* Ta$_{5}$WN$_{6}$ (P$\bar{3}$1m): DFT (LDA) density of states N(E) averaged over approximately E$_{F}$ ± 0.4 eV 0.288 states/eV per atom
* GeBiSbTe4, free-standing 2D crystal: DFT (LDA) (remark: without LO-TO splitting) maximum zone-center phonon frequency (no LO-TO splitting) 188 cm⁻¹
* Sr$_{2}$TiSnO$_{6}$ (P4/mmm), at a pressure of 4 GPa: DFT-PBEsol lattice parameter a 5.581 Å, c-axis length 3.963 Å, ρ 5.889 g cm⁻³, avg. NN distance r$_{NN}$ 2.114 Å, average Sr-site bond length (12 nearest neighbors) 2.795 Å
* In$_{4}$ScAlAs$_{5}$N (P3m1): DFT-PBEsol ΔH$_{f}$ -0.24 eV/atom
* Sc2InN3 (C2/m), +3.6% shear strain between [010] and [001]: DFT-PBEsol avg. NN distance r$_{NN}$ 2.223 Å, shortest Sc–X distance (X in the first shell) 2.204 Å, longest Sc bond length in the first coordination shell 2.307 Å
* collapsed tetragonal Ca122, (110)-plane biaxial strain: -1.6%: TPSS average volume per atom 15.8 Å³ per atom
* Ca$_{2}$TiSnO$_{6}$ (Pmm2): DFT-HSE06 calculated E$_{gap}$ 4.52 eV
* ScSb$_{3}$Se$_{3}$Te$_{3}$ (Cm): DFT-PBE lattice parameter a 14.68 Å, unit cell dimension b 4.057 Å, c-axis length 11.24 Å, ρ 5.126 g cm⁻³, avg. NN distance r$_{NN}$ 2.746 Å, angle β between the conventional lattice vectors a and c 94.55 °
* NiO (nickel oxide) (R$\bar{3}$m): DFT-PBEsol average volume per atom 8.7 Å³ per atom [measured: NiO (Fm-3m): volume = 9.11 Å³/atom (diffraction)]
* silicon-XII: DFT-r2SCAN (remark: without LO-TO splitting) maximum zone-center phonon frequency (no LO-TO splitting) 478 cm⁻¹ [measured: Si (Fd-3m): highest zone-centre phonon = 523 cm⁻¹ (298 K, Raman scattering)]
* LuScTa$_{2}$Se$_{8}$ (Cm): DFT-r2SCAN (remark: doubtful: it includes the strain energy of another functional's geometry) ΔH$_{f}$ -1.10 eV/atom
* CSi$_{9}$ (I$\bar{4}$): DFT-PBE average volume per atom 17.9 Å³ per atom
* WS$_{2}$ (tungsten disulfide), atomically thin sheet, uniaxially strained by +6% along a shortest lattice vector, transverse dimensions unchanged: DFT-PBEsol E$_{vac}$ − E$_{F}$ 5.79 eV
* MgSiO$_{3}$ (magnesium metasilicate) (R3c): PBEsol+U average volume per atom 8.4 Å³ per atom [measured: MgSiO3 (Pbca): volume = 10.39 Å³/atom (diffraction)]
* Na$_{2}$TaNbO$_{6}$ (Fm$\bar{3}$m), +1% strain applied along the [110] axis: DFT-PBEsol (remark: doubtful) CBM effective mass 0.39 m_e
* InBP2 (P-4m2): DFT-PBEsol incompressibility 101 GPa